We ran MN12-SX on Be$_2$N$_2$Sr [I4/mcm] and found that its calculated energy band gap is 3.07 eV.

When AsCa$_2$Na$_2$P [P-4m2] is calculated with optB86b-vdW, the NaCaP–NaCaAs mixing energy (F-43m endmembers as reference) is 2.135 meV per atom.

We ran AM05 on BaCa$_2$Cs$_2$Se$_4$ [C2/m] (remark: doubtful: it includes the strain energy of another functional's geometry) and found that its ΔH$_f$ is -1.60 eV atom⁻¹.

We ran r²SCAN+D3(BJ) on LaSbO4 [I41/a] and found that its static dielectric constant ε$_0$ is 18.6.

When Y2Co2RhGe [C2/m] is calculated with N12-SX, the DOS near E$_F$ (about ±0.2 eV) is 0.428 states/eV per atom.

When hexagonal yttrium disilicide (uniaxial [0001] strain of -0.8%) is calculated with hybrid DFT (HSE06), the DOS near E$_F$ (about ±0.2 eV) is 0.572 states/eV per atom, the avg. Fermi velocity v$_F$ is 6.833 10⁵ m/s, the strain energy is 0.360 meV per atom and the σ (uniaxial, tension positive) is -0.770 GPa.

When Ge$_4$Pb$_3$Si [R3m] (at the lattice parameters of Sn$_3$SiGe$_4$) is calculated with DFT (r2SCAN), the avg. NN distance r$_{NN}$ is 2.534 Å and the avg. NN distance at the Pb site (4 neighbors) is 2.747 Å.

We ran PET-OMat-S (machine-learned potential) on AgLa$_3$ [P4/mmm] and found that its elastic modulus C$_{44}$ is 25.43 GPa, its Voigt-Reuss-Hill Poisson ratio ν$_{VRH}$ is 0.269, its longitudinal sound speed in the polycrystalline material is 2.673 km s⁻¹, its transverse elastic wave velocity in the polycrystal is 1.502 km s⁻¹ and its Debye temperature from elastic wave velocities is 156.6 K.

When Sr$_4$Te$_3$ [R-3m] is calculated with PET-OMat-S+D3(BJ) (machine-learned potential), the lowest zone-centre optic mode frequency (negative when imaginary) is 38.57 cm^-1.

When Ba$_2$O$_6$TlV [Fm-3m] is calculated with SevenNet-l3i5 (machine-learned potential), the longitudinal sound speed in the polycrystalline material is 5.076 km s⁻¹, the transverse elastic wave velocity in the polycrystal is 2.654 km s⁻¹ and the Debye temperature from elastic wave velocities is 361.4 K.

We ran DFT (PBEsol) on Sr2ZnO3 [Pnma] and found that its CBM effective mass is 0.32 m_0.

We ran DFT (r2SCAN) on AlAs$_8$Ga$_3$In$_4$ [P-4m2] (remark: without LO-TO splitting) and found that its highest-frequency Γ mode without LO–TO splitting is 364 cm^-1.

We ran DFT (LDA) on AlAs$_2$Bi$_3$In$_4$ [Imm2] and found that its DOS near E$_F$ (about ±0.2 eV) is 0.049 states/eV per atom.

We ran BEEF-vdW on Nb3As [Pm-3n] and found that its V/N is 17.0 Å³/atom. Experimentally, Nb3As (P42/n) has a volume of 17.22 Å³/atom (diffraction).

We ran MACE-MPA-0 (machine-learned potential) on Au$_2$InSb [Pm] (uniaxial [010] strain of +1.5%) (remark: without LO-TO splitting) and found that its highest-frequency Γ mode without LO–TO splitting is 124 cm^-1.

We ran PET-OMAD-S (machine-learned potential) on O$_8$PbSi$_2$Sn [P2/m] and found that its V/N is 10.4 Å³/atom.